Ti2BiKO6 [C2/m, No. 12] | HSE06, of the electrons alone, at long wavelengths | optical anisotropy Δn: 0.664 | refractive index n: 1.966
LiBaF3 [Pm-3m] | DFT-r2SCAN | compression modulus: 80 GPa; vs expt.: bulk modulus = 74.24 GPa (single crystal, 293 K, adiabatic, ultrasonic pulse)
TiMo2B4 [Immm] | DFT-r2SCAN | rms electron velocity at the Fermi level: 5.99 10⁵ m/s
NiTe [P4/nmm] | r²SCAN+rVV10 | volume per atom: 20.8 Å^3/atom; vs expt.: NiTe (P63/mmc): volume = 18.15 Å³/atom (diffraction)
Cs2MnSnCl6 [P4/mbm] | r²SCAN+rVV10 | magnetization M: 0.00 μB per atom
Zr5AlSn3 [P63/mcm] | PBEsol, at 300 K with vibrations | PBEsol volume at 300 K including vibrational effects: 21.09 Å^3/atom; vs expt.: volume = 21.16 Å³/atom (diffraction)
Sr3GeS4 [Cm, No. 8] | DFT-HSE06 | theoretical direct band gap: 2.74 eV
MgBr2 [Ibam, No. 72] | r²SCAN+rVV10 | D_calc: 3.22 g/cm^3 | signed distance to the hull of all other phases (positive above): 126 meV/atom | cohesive energy per atom: 3.18 eV/atom; vs expt.: MgBr2 (P-3m1): density = 3720 kg/m³ (298 K), cohesive energy = 3.12 eV per atom (heats of formation)